- ordered CdS0.25Se0.25Te0.5 in Pm: DFT (LDA) mh* (harmonic average over directions) 0.156 m0
- Nb2CN in C2/m, +3% uniaxial strain along [100]: DFT-r2SCAN unit-cell parameter a 14.12 Å, lattice parameter b 3.131 Å, length of lattice vector c 6.293 Å, theoretical density 7.813 g cm⁻³, ⟨dNN⟩ 2.181 Å, shortest N nearest-neighbour distance 2.151 Å
- VTaHfN3 in P3m1, fixed HfTaNbN3 cell: DFT-r2SCAN electronic density of states near the Fermi level (within about 0.2 eV) 0.598 states/eV per atom
- Hf2CN in C2/m: DFT-PBE electronic density of states near the Fermi level (within about 0.4 eV) 0.205 states/eV per atom
- ordered InTe0.5Se0.5, 2D sheet, biaxial strain ε∥ = +0.75%: DFT-r2SCAN lowest zone-centre optic mode frequency (negative when imaginary) 35.41 1/cm
- Cd2Ti in P6_3/mmc: DFT-PBE theoretical density 7.343 g cm⁻³, ⟨dNN⟩ 2.879 Å, unit-cell parameter a 5.648 Å, length of lattice vector c 8.929 Å, mean first-shell distance at the Cd site 3.001 Å
- Pd2AuAg in C2/m, at 15 GPa: DFT-PBE longest Pd bond length in the first coordination shell 2.785 Å, relative volume change -8.084 %
- K3SbS4 in R3c: PET-OMAD-S+D3(BJ) (machine-learned potential) Hill shear modulus 9.99 GPa, aggregate Young's modulus Y (VRH) 26.04 GPa, maximum zone-centre vibrational frequency of the computational cell 373.9 1/cm, Poisson's ratio νH in the Hill approximation 0.303, polycrystalline P-wave velocity 3.480 km s⁻¹, speed of sound (shear waves, polycrystal) 1.850 km s⁻¹
- HfSi5Ge6 in P3m1: DFT-r2SCAN (remark: doubtful: the gap is so narrow that the bands may be inverted) electron band mass 0.62 m0
- FeCo in Cmmm: DFT-r2SCAN (remark: doubtful: it includes the strain energy of another functional's geometry) energy relative to the R-3m phase -153.2 meV atom⁻¹
- ordered Ge0.2Si0.8C in Cm: PET-OMat-S (machine-learned potential) Hill shear modulus 119.4 GPa, aggregate Young's modulus Y (VRH) 291.7 GPa, Poisson's ratio νH in the Hill approximation 0.222, Vickers hardness (empirical model) 18.02 GPa, polycrystalline P-wave velocity 9.539 km s⁻¹, speed of sound (shear waves, polycrystal) 5.704 km s⁻¹
- Ni2Ge in P6_3/mmc, (0001) in-plane biaxial strain of -1%: BLYP mean atomic volume 13 Å³/atom
- NiPtAl3 in P3m1: SevenNet-l3i5 (machine-learned potential) Hill shear modulus 48.91 GPa, aggregate Young's modulus Y (VRH) 132.6 GPa, second-order elastic constant C11 215.9 GPa, second-order elastic constant C12 124.1 GPa, second-order elastic constant C13 107.2 GPa, second-order elastic constant C33 267.1 GPa
- Cu6AlPb in Pmm2: DFT-PBEsol mean atomic volume 13 Å³/atom
- BiMn2CuSe4 in Cm, uniaxial strain ε = -1% along [010]: DFT-PBEsol maximum local spin moment 3.865 Bohr magnetons, strain-induced change in total energy 0.336 meV atom⁻¹, σ_uniaxial (tensile > 0) -0.425 GPa
- hexagonal AlYO3 in P6_3/mmc: DFT-r2SCAN unit-cell parameter a 3.451 Å, length of lattice vector c 11.39 Å, theoretical density 4.633 g cm⁻³, ⟨dNN⟩ 1.930 Å; vs observed: a = 3.678, c = 10.52 Å (hexagonal); AlYO3 (perovskite, Pnma): density = 5.37 g/cm³ (single crystal)
- GaAs, (110) plane strained biaxially by +2%, remaining dimensions unchanged: DFT-PBEsol ⟨dNN⟩ 2.476 Å, shortest Ga nearest-neighbour distance 2.476 Å, longest Ga bond length in the first coordination shell 2.492 Å
- VTaS5 in I4mm, under 1.5 GPa: DFT-PBE mean atomic volume 31 Å³/atom
- ordered Si0.5Ge0.5 in Cm, under 1.5 GPa: DFT-r2SCAN lowest zone-centre optic mode frequency (negative when imaginary) 95.67 1/cm
- AlScSb2 in R3m: rSCAN calculated minimum direct energy gap 1.504 eV
- HfSi3O8 in P2/m: DFT-PBE bulk modulus B 252 GPa
- RbN2 in I4/mmm, -1.5% biaxial strain in the (100) plane: DFT-r2SCAN mean atomic volume 21 Å³/atom
- ordered Sr0.5Ca0.5TiO3 in P4/mmm: PBE+U electron band mass 0.63 m0
- HfS3 in P2_1/m: r2SCAN+D3(BJ) unit-cell parameter a 5.087 Å, lattice parameter b 3.584 Å, length of lattice vector c 8.950 Å, theoretical density 5.636 g cm⁻³, ⟨dNN⟩ 2.321 Å, β (conventional cell) 97.32 °; vs observed: a = 5.114, b = 3.608, c = 8.974 Å (monoclinic ZrSe3-type, powder XRD, on the paper's own axes), density = 5.7 g/cm³
- LiVNBr in P-6m2, at 6 GPa: DFT (LDA) magnetization M 0.1 Bohr magnetons per atom
- PtNiSi2 in Pmc21, -3% biaxial strain in the (100) plane: DFT-PBE electronic density of states near the Fermi level (within about 0.2 eV) 0.235 states/eV per atom, strain-induced change in total energy 18.89 meV atom⁻¹, direction-averaged in-plane stress σip (positive for tension) -7.678 GPa
- Bi2Y2SbCl in P3m1: r2SCAN+rVV10 calculated electronic band gap 0.0 eV
- BiSbSeTe2, 2D sheet: DFT-PBEsol (remark: without LO-TO splitting) highest optical phonon frequency at Γ 179 1/cm
- Al3Cu3Ni2 in C2/m: DFT-r2SCAN unit-cell parameter a 8.552 Å, lattice parameter b 3.950 Å, theoretical density 6.608 g cm⁻³, ⟨dNN⟩ 2.407 Å, β (conventional cell) 111.3 °, shortest Ni nearest-neighbour distance 2.408 Å
- ordered Ge2.5Si0.5N4 in R-3m: PBE+D3(BJ) mh* (harmonic average over directions) 0.762 m0
- wurtzite ZnTe in P63mc: PBEsol0 calculated minimum direct energy gap 2.593 eV; vs observed: ZnTe (P63mc): band gap = 2.3 eV (nanostructure, micro-photoluminescence of single nanowires at room temperature)
- 4H-Ge in P6_3/mmc: DFT-PBEsol bulk modulus B 64 GPa; vs observed: Ge (diamond structure, Fd-3m): bulk modulus = 77 GPa (single crystal)